Calculated properties

Formula & Space group & expt. & Functional & Theoretical energy band gap [eV] \\
\hline
Na$_3$Cu$_3$O$_4$ & C2/m & - & r2SCAN+U & 1.88 \\
RbAgPdSe$_2$ & P2$_1$/m & - & DD-r2SCANH with spin-orbit coupling & 0.86 \\
BaMgTe2 & I4/mcm & - & HSE06 & 1.97 \\
Nb$_2$SiO$_5$ & P$\bar{1}$ & - & r2SCAN & 0.29 \\
Y3BiO6 & P1 & - & r2SCAN+rVV10 & 2.48 \\
YGa$_3$O$_6$ & C2/c & - & r2SCAN & 3.52 \\
Ti$_3$AuSb$_5$ & P$\bar{1}$ & - & r2SCAN+rVV10 & 0.00 \\
SrRu$_2$As$_2$ & I4/mmm & band gap = 0 eV (a metal, no gap) & HSE06 & 0.00 \\
LaBiO$_2$ & Cccm & - & r2SCAN & 0.00 \\
V$_3$Mn$_4$Ga & R$\bar{3}$m & - & r2SCAN & 0.00 \\
AgNiFeHfO$_5$ & Pmn2$_1$ & - & r2SCAN+U & 1.73 \\
MgAl2Se4 & R-3m & - & DD-RSH-CAM with spin-orbit coupling & 2.55 \\
BaFeSi4O10 & P21212 & - & r2SCAN+U & 3.51 \\
NiPd & P$\bar{6}$m2 & - & r2SCAN & 0.00 \\
La3MoAs5 & P63/mcm & - & r2SCAN+rVV10 & 0.00 \\
lanthanum aluminate & C2/c & LaAlO3 (perovskite): band gap = 5.6 eV (d-state bandgap) & r2SCANh & 6.08 \\